Computed values

formula & symmetry & system & functional & volume [Å^3/atom] & experiment \\
\hline
NaSi (sodium silicide) & P3m1, No. 156 & - & r²SCAN+D4 & 26 & NaSi (C2/c): volume = 24.23 Å³/atom (293 K, diffraction) \\
Ga₃AlN₃Sb & Cm, No. 8 & (001)-plane biaxial strain: +2.4% & hybrid DFT (HSE06) & 15 & - \\
Sc₂InSb & R3̄m, No. 166 & - & r²SCAN+rVV10 & 25 & - \\
CaBiSbTiO₆ & R3, No. 146 & - & DFT (r2SCAN) & 14 & - \\
CaLa₂Ga₃ & P4/mmm, No. 123 & - & DFT-PBEsol & 25 & - \\
SrSbPO₆ & P312, No. 149 & - & SevenNet-0 (machine-learned potential) & 13 & - \\
ordered InP₀.₅Sb₀.₅ & R3m, No. 160 & - & MACE-MPA-0 (machine-learned potential) & 31 & - \\
Pb₂SnSTe₂ & P3m1, No. 156 & (0001)-plane biaxial strain: -0.8% & DFT (r2SCAN) & 31 & - \\
ZrTiFeAl₃ & R3m, No. 160 & - & PET-OMat-S (machine-learned potential) & 16 & - \\
MgGaAlSe2Te2 & C2 & - & r²SCAN+rVV10 & 29 & - \\
TiNiGa & P6̄2m, No. 189 & (101̄0)-plane biaxial strain: -0.5% & DFT-PBEsol & 13 & unstrained TiNiGa (P-62m): volume = 14.08 Å³/atom (diffraction) \\
GaB2N3 & P3m1 & - & hybrid DFT (HSE06) & 8 & - \\
Pb4CdSe2Te3 & R3m & - & r²SCAN-L & 31 & - \\
TaCu₂ & Fmmm, No. 69 & - & vdW-DF-cx & 14 & - \\
WZrS₂Se₂ & P3m1, No. 156 & (0001)-plane biaxial strain: +1.6% & r²SCAN+rVV10 & 22 & - \\
Ca2OS & R-3m & - & LAK & 19 & - \\
La₂CuGe & Fm3̄m, No. 225 & - & DFT (r2SCAN) & 25 & - \\
Mg2ScSn & P4/mmm & +2.4% biaxial strain in the (001) plane & WC & 22 & - \\
Si₇C & Pmm2, No. 25 & +2.4% [010] uniaxial strain & GFN1-xTB (tight binding) & 19 & - \\
CoSbTe & P2₁3, No. 198 & - & DFT (r2SCAN) & 20 & - \\
Mo₅Sn & P2/m, No. 10 & - & DFT-PBEsol & 16 & - \\
wurtzite aluminium phosphide & P6₃mc, No. 186 & (0001)-plane biaxial strain: -0.8% & DFT-PBEsol & 20 & - \\
BiSbS₃ & Pmn2₁, No. 31 & - & r²SCAN+D4 & 25 & - \\
ScZnInO4 & Imma & - & PET-OMat-S (machine-learned potential) & 13 & - \\